First-principles data

When GaS (P63/mmc) is measured, the density is 3.86 g/cm³ (298 K). We ran rev-vdW-DF2 on β-gallium(II) sulfide (space group P63/mmc) and found that its density is 3.87 g/cm³ and its ΔE vs. competing phases is -91 meV/atom. We ran the Hubbard-I limit (on PBEsol, with multiplets scaled to measurement) on NdCd6 (space group P4/mmm) and found that its valence state of the f-block ion (Hubbard-I limit) is 3 and its energy cost of promoting an electron from the occupied bands into the f states within Hubbard-I is 2.0 eV.